At the rev-vdW-DF2 level, triclinic S2Sb6Se4Te3 in P-1, triclinic shows an average volume per atom of 28.3 Å3/atom.
According to PET-OMAD-S (machine-learned potential), monoclinic Al2AsB2N3 in Cm, monoclinic has an average volume per atom of 12.1 Å3/atom.
According to PBEsol, rhombohedral AuMn2N in R-3m, rhombohedral has an average volume per atom of 11.4 Å3/atom.
At the PBEsol level, CdHgMgO3 in Cc shows an average volume per atom of 15.0 Å3/atom.
According to r2SCAN+SOC, cubic AuCuSn in F-43m, cubic has an average volume per atom of 18.8 Å3/atom.
At the HSE06 level, monoclinic AgCaLaSe3 in P21/m, monoclinic shows an average volume per atom of 27.2 Å3/atom.
According to MACE-MPA-0 (machine-learned potential), Mg8NiPd5Cu2 in P2/m has an average volume per atom of 15.8 Å3/atom.
According to MS1, rhombohedral yttria (Y2O3) in R-3c, rhombohedral has an average volume per atom of 14.7 Å3/atom. As measured, Y2O3 (Ia-3) has a volume of 14.87 Å³/atom (diffraction).
According to PET-OMat-S (machine-learned potential), In10AlGaP12 in Cm has an average volume per atom of 25.4 Å3/atom.
According to r2SCAN, monoclinic Ta10W in C2/m, monoclinic has an average volume per atom of 17.8 Å3/atom.
At the vdW-DF3-opt2 level, tetragonal Br5Cs2In in P4/mmm, tetragonal shows an average volume per atom of 39.6 Å3/atom.
At the PBEsol level, triclinic F6GaV in P-1, triclinic shows an average volume per atom of 12.1 Å3/atom.
According to PET-OMAD-S (machine-learned potential), SrAgAlGa5 in P4mm has an average volume per atom of 20.1 Å3/atom.
According to vdW-DF3-opt1, monoclinic Au4Cu2Zn3 in C2/m, monoclinic has an average volume per atom of 14.8 Å3/atom.
According to PBEsol, tetragonal Cl5Cs2Ni in I4mm, tetragonal has an average volume per atom of 31.6 Å3/atom.
According to PET-OMat-S (machine-learned potential), tetragonal Mo2Ti3Zn in P4/mmm, tetragonal has an average volume per atom of 15.9 Å3/atom.